How well do first-principles methods describe C7H8CuN4S2 (P-1)?

Volume. Calculations give 10.91 Å³/atom with rVV10, 10.8 Å³/atom with HSE06+D3(BJ), 10.67 Å³/atom with r²SCAN+rVV10, 9.917 Å³/atom with CHGNet 0.3.0+D3(BJ) (machine-learned potential) and 10.73 Å³/atom with r²SCAN+D3(BJ). In the lab it is 11.05 Å³/atom (100 K, diffraction).